First-principles data

r²SCAN predicts that a (02-21)-oriented trigonal Sr$_{4}$Ag$_{7}$Se$_{8}$ surface (P3m1, #156) (slab: large) has an adsorption energy of COOH by r2SCAN of -1.15 eV, an adsorption energy of HCOO by r2SCAN of -1.05 eV and an adsorption energy of COOH less that of HCOO by r2SCAN of -0.1 eV.
rev-vdW-DF2 predicts that triclinic Na$_{3}$LiPt$_{4}$As$_{4}$S$_{8}$ (P1, #1) has a volume of 22 Å³ per atom.
r2SCAN+rVV10 gives tetragonal Ba$_{38}$LaMoBi$_{16}$O$_{16}$ (I4/mmm, #139) a bulk modulus of 40 GPa.
r²SCAN gives Os2Al2Si (I4mm) a bulk modulus of 239 GPa.
r²SCAN predicts that trigonal Ta$_{3}$Ga$_{2}$C$_{2}$ (P-3m1, #164) has a bulk modulus of 196 GPa.
r2SCAN+rVV10 predicts that tetragonal Sc$_{5}$Bi$_{4}$Te (I4/m, #87) has a volume of 26 Å³ per atom.
the free ion's multiplets predicts that cubic Eu$_{3}$Al$_{2}$Si$_{3}$O$_{12}$ (Ia-3d, #230) has a free f ion's effective moment at 300 K of 7.9 μB.
r2SCAN+U gives monoclinic Li$_{3}$Ni$_{2}$TiO$_{6}$ (C2, #5) a volume of 9 Å³ per atom.
r2SCAN+rVV10 predicts that tetragonal Hf$_{8}$Si$_{7}$Se$_{9}$ (P-4m2, #115) has a density of 8.89 g/cm³, an energy above competing phases of 78 meV/atom, a cohesive energy of 5.75 eV/atom and a states at Fermi level of 0.26 per eV per atom.
r²SCAN gives monoclinic lithium metastannate (C2/m, #12) an energy of formation of -2.1 eV per atom.
r²SCAN gives orthorhombic Nb$_{8}$W$_{5}$Ir$_{3}$ (Pmmm, #47) a density of 13.95 g/cm³, an energy above competing phases of 60 meV/atom, a cohesive energy of 7.32 eV/atom and a states at Fermi level of 0.62 per eV per atom.
PBEsol predicts that cubic Ba$_{2}$CaOsO$_{6}$ (Fm-3m, #225) has a net moment of 0.0 μB per atom.
HSE06 predicts that rhombohedral BaSrZnTeO$_{6}$ (R-3, #148) has a calculated band gap of 4.2 eV.
r2SCAN+U predicts that orthorhombic Li$_{2}$FeO$_{2}$ (Immm, #71) has a density of 3.30 g/cm³ and an energy above competing phases of 9 meV/atom.
r2SCAN+rVV10 gives the (0001) surface of Ra2As (P-3m1) a surface energy of 0.2 J/m².
r²SCAN gives monoclinic Ag$_{3}$O(SO$_{4}$) (Cc, #9) a volume of 15 Å³ per atom.
HSE06 predicts that orthorhombic molybdic oxide (P2$_{1}$2$_{1}$2$_{1}$, #19) has a calculated band gap of 3.8 eV. Measurements on MoO3 (Pnma) find a band gap of 2.8 eV (powder, diffuse reflectance).
r²SCAN gives orthorhombic MgZn$_{4}$S$_{5}$ (Pmn2$_{1}$, #31) an energy of formation of -1.1 eV per atom.
HSE06 predicts that PbAs2O6 (P-31m) has a calculated band gap of 3.9 eV.
G0W0 with spin-orbit coupling predicts that rhombohedral Rb$_{2}$Na$_{4}$Ba$_{6}$Sr$_{3}$Te$_{12}$ (R3, #146) has a calculated band gap of 3.6 eV.
r2SCAN+rVV10 gives a (10-11)-oriented hexagonal K$_{3}$Sc$_{4}$Te$_{8}$ surface (P6$_{3}$/mmc, #194) a surface energy of 0.5 J/m².
r²SCAN gives Co3Rh3Al2 (P4/mmm) (elements: metals) an energy of the cheapest swap of two unlike atoms of 0.78 eV.
r²SCAN predicts that V$_{4}$AlC$_{3}$ MAX phase (P6$_{3}$/mmc, #194) has a net moment of 0.0 μB per atom.
G0W0 from r2SCAN (with r2SCAN's spin-orbit coupling added) predicts that cubic RhAsSe (P2$_{1}$3, #198) has a calculated least direct gap by G0W0 with spin-orbit coupling of 1.92 eV and a calculated excess of the least direct gap over the band gap by G0W0 with spin-orbit coupling of 0.37 eV.